Calculated properties

formula, space group, system, theory, remark, result, measured
Sn₅MgO₆, "P4mm, No. 99", 6 GPa, PET-MAD-S 1.6+D3(BJ) (machine-learned potential), -, cell volume per atom 14.9 Å3/atom, -
ordered Na₀.₅Li₀.₅FeP, "P4mm, No. 99", +0.5% equibiaxial strain in (001), DFT-PBEsol, -, lattice strain Δd/d0 of the (001) planes -0.558 %, -
zincblende scandium(III) nitride, -, -, DFT-PBEsol, without LO-TO splitting, ω_max(Γ) 502 cm^-1, "ScN (Fm-3m): highest zone-centre phonon = 340.7 cm⁻¹ (film, spectroscopic ellipsometry)"
WSeTe, P63mc, -0.75% biaxial strain in the (0001) plane, PBE+D3(BJ), -, cell volume per atom 21.7 Å3/atom, -
NiP2GeSe6, C2, -, vdW-DF-C09, -, max. atomic spin moment ms 1.112 μ_B, -
KCaZrTaO6, F-43m, -, AM05, -, softest optical mode frequency at q = 0 (negative if unstable) -176.9 cm^-1, -
Au₁₀SnBi, "C2, No. 5", -1.6% strain applied along the [100] axis, DFT-PBE, -, computed band gap Eg 0.00 eV, -
ordered Hf₀.₂₅Zr₀.₅Ti₀.₂₅Si, "Pm, No. 6", +2% strain applied along the [001] axis, DFT-PBE, -, "density of states N(E) averaged over approximately EF ± 0.4 eV 0.359 states/eV per atom; total energy per atom referenced to zero strain 5.394 meV atom⁻¹; σ (uniaxial, tension positive) 5.004 GPa", -
cubic perovskite lanthanum aluminium oxide, -, -2.4% equibiaxial strain in (111), rSCAN, doubtful, mh* (harmonic average over directions) 0.907 m_0, -
MnFe2Pt2Co7, Pmm2, -, DFT-PBE, -, a-axis lattice constant 3.673 Å; lattice constant b 3.696 Å; lattice constant c 10.74 Å; crystal density 11.04 g/cc; avg. NN distance rNN 2.513 Å; minimum first-shell coordination distance d_min of Pt 2.593 Å, -
CuAu-I Ga₀.₅Al₀.₅As, -, -, GFN1-xTB (tight binding), -, GH 29.34 GPa; VRH Young's modulus 76.00 GPa, -
Zn₂Ta₂O₇, "C2/m, No. 12", -, HSE06@PBE, -, computed min. direct gap 5.423 eV, -
BeZn₃Te₄, "P3m1, No. 156", -, DFT (r2SCAN), -, cell volume per atom 26.9 Å3/atom, -
Ba₂ZrNbO₆, "P4/mmm, No. 123", -3% strain applied along the [001] axis, DFT-PBE, -, a-axis lattice constant 4.201 Å; lattice constant c 8.108 Å; crystal density 6.437 g/cc; avg. NN distance rNN 2.222 Å; minimum first-shell coordination distance d_min of O 1.981 Å; distance from O to its farthest first-shell neighbor 2.101 Å, -
SrTaP₂Br, "Ima2, No. 46", using the SrTaP₂Cl cell parameters, DFT-PBE, -, computed band gap Eg 0.00 eV, -
TiNb₂N₃, "P4/mmm, No. 123", -, DFT-PBE, -, density of states N(E) averaged over approximately EF ± 0.4 eV 0.481 states/eV per atom, -
fct PtFe, -, -, DFT-PBEsol, not the ground state, cell volume per atom 13.3 Å3/atom, volume = 13.80 Å³/atom (diffraction)
Nb2CSn MAX phase, P63/mmc, -, WC, doubtful: it includes the strain energy of another functional's geometry, E_f -0.53 eV atom⁻¹, -
AgCu₂Sn, "F-43m, No. 216", 8 GPa, DFT-PBE, -, density of states N(E) averaged over approximately EF ± 0.2 eV 0.205 states/eV per atom; average Fermi velocity 12.88 10⁵ m/s, -
ordered MoS₀.₂₅Se₁.₇₅, "Pm, No. 6", +1.5% equibiaxial strain in (001), GFN1-xTB (tight binding), doubtful: it relaxed to a cell whose proportions differ from the given one's by over 8%, computed min. direct gap 0.950 eV, -
PbZn3Se2Te2, Pm, -, DFT-PBEsol, -, cell volume per atom 28.1 Å3/atom, -
InTaCl₈, "P2, No. 3", -, PBE+D3(BJ), doubtful, electron effective mass 2.20 m_0, -
ordered Si₀.₅Ge₀.₅O₂, "Cmmm, No. 65", -0.75% equibiaxial strain in (001), GLLB-SC, -, computed min. direct gap 5.489 eV, -
ordered Cd₀.₅Zn₀.₅Se₀.₇₅Te₀.₂₅, "Cm, No. 8", -4.5% equibiaxial strain in (001), DFT-PBEsol, -, total energy per atom referenced to zero strain 25.73 meV atom⁻¹; mean in-plane normal stress in the tension-positive convention -3.517 GPa, -